Zn2SnSe4 (space group I-4, no. 82) by perturbation theory for the dielectric response (r2SCAN) -> high-frequency dielectric constant ε∞ used in the polaron model 7.26
La2Bi3Te3I9 (space group Cm, no. 8) by r2SCAN meta-GGA -> total magnetic moment per atom 0.00 μB per atom
D022 titanium trialuminide by isotropic Eliashberg theory in PBEsol -> Tc (isotropic Migdal–Eliashberg) 0.0 K
tetragonal sodium thiophosphate (space group P-421c, no. 114) by r2SCAN meta-GGA -> V/N 21.3 A^3/atom; vs observed: volume = 21.44 Å³/atom (300 K, diffraction)
SrZnVN3 (space group Cc, no. 9) by an optimally tuned hybrid (PBE-based, with a spin-orbit correction) -> computed band gap indirectness (E_dir − Eg) from the optimally tuned hybrid 0.14 eV
TaTeSe (space group C2/m, no. 12) by r2SCAN, from the Fermi surface -> mean plasma energy ħω_p 2.57 eV
KCdGeAs2 (space group P-1) by DD-RSH-CAM with spin-orbit coupling -> computed DD-RSH-CAM direct–fundamental gap difference Eg,dir − Eg 0.13 eV
ThCuSbO (space group P4/nmm, no. 129) by r2SCAN meta-GGA -> total magnetic moment per atom 0.00 μB per atom